First-principles data

At the RPBE level, a two-dimensional (2D) nanosheet of SnGeSeTe (#6) (2 layers thick) (remark: doubtful) shows a VBM depth below vacuum of 3.44 eV.
According to DFT-PBEsol, a (110) slab of zinc-blende aluminum monophosphide (#216) (7.7 Å slab) has a VBM depth below vacuum of 5.78 eV.
According to DFT-r2SCAN, the (110) surface of β-cristobalite SiO2 (I-42d) (10.7 Å film) has a VBM depth below vacuum of 8.52 eV. In experiments on SiO2 (amorphous), the ionisation energy is 9.4 eV.
According to DFT-HSE06, a (11-20) slab of K2CdZnBi2 (#187) (9.6 Å slab) has a VBM depth below vacuum of 4.15 eV.
According to DFT (LDA), a (100) slab of alpha-anhydrous cadmium sulfate (#31) (6.5 Å slab) has a VBM depth below vacuum of 7.93 eV.
At the DFT-r2SCAN level, the (100) surface of Sr2HfZrO6 (I4/m) (5.7 Å film) shows a VBM depth below vacuum of 5.50 eV.
At the DFT-PBEsol level, a (100) slab of AgCuIn2S4 (#82) (14.0 Å slab) shows a VBM depth below vacuum of 5.12 eV.
At the PBE+D3 level, a sheet of Bi2Sb2SeTe5 (Cm) (1 layer) shows a VBM depth below vacuum of 4.95 eV.
According to DFT-r2SCAN, the (11-20) surface of Cd4ZnTe5 (R3m) (9.1 Å film) has a VBM depth below vacuum of 5.55 eV.
According to PW91, a (100) slab of ordered Ga0.4Al0.6Sb (#5) (19.4 Å slab) has a VBM depth below vacuum of 4.49 eV.
At the DFT-r2SCAN level, the (10-10) surface of 4H-SiC (P63mc) (10.7 Å film, hydrogen-capped) shows a VBM depth below vacuum of 5.17 eV.
According to DFT-PBE, a (111) slab of vacancy-ordered double perovskite rubidium hexabromostannate(IV) (19.1 Å slab) has a VBM depth below vacuum of 6.38 eV.
According to PBEsol+D3, a (100) slab of InGaAlSb3 (#44) (11.1 Å slab) has a VBM depth below vacuum of 4.49 eV.
At the DFT (LDA) level, a two-dimensional (2D) nanosheet of Y2Bi2Se3Te3 (#8) (number of layers: 1) (remark: doubtful) shows a VBM depth below vacuum of 5.10 eV.
According to r2SCAN+rVV10, a sheet of 3R-WS2 (R3m) (4 layers) (remark: doubtful) has a VBM depth below vacuum of 5.25 eV. Experimentally, WS2 (R3m) has an ionisation energy of 5.74 eV (film, 1 layer).
At the HSE03 level, a slab model of the (11-20) surface of ordered Hg0.5Cd0.5Se (approximately 9 Å thick, with S on the outermost Se sites) shows a VBM depth below vacuum of 6.18 eV.
At the revPBE level, a (100) slab of monoclinic aluminum orthoniobate (11.7 Å slab) shows a VBM depth below vacuum of 7.47 eV.
According to DFT-PBE, a (010) slab of ordered Hf0.5Zr0.5O2 (#59) (7.1 Å slab) has a VBM depth below vacuum of 5.57 eV.
At the HSE06@PBE level, a (100) slab of In2AlSb3 (#119) (6.9 Å slab) shows a VBM depth below vacuum of 4.95 eV.
At the HSE06@PBE level, the (11-20) surface of ilmenite-type MgGeO3 (R-3) (9.8 Å film) shows a VBM depth below vacuum of 8.30 eV.
According to BLYP, a (100) slab of BaCdPF (#129) (4.3 Å slab) has a VBM depth below vacuum of 3.20 eV.
At the DFT (LDA) level, a two-dimensional (2D) nanosheet of orthorhombic germanium(II) selenide (2 layers thick) shows a VBM depth below vacuum of 4.84 eV. Experimentally, GeSe (orthorhombic (GeS-type, Pnma)) has an ionisation energy of 5.47 eV (photoemission).
According to DFT-PBEsol, a two-dimensional (2D) nanosheet of ordered GaTe0.5Se0.5 (in-plane strain εxx = εyy = +0.5%) (remark: doubtful) has a VBM depth below vacuum of 5.67 eV.
At the HSE06@PBE level, a (010) slab of In2AlP3 (#9) (18.2 Å slab) shows a VBM depth below vacuum of 5.79 eV.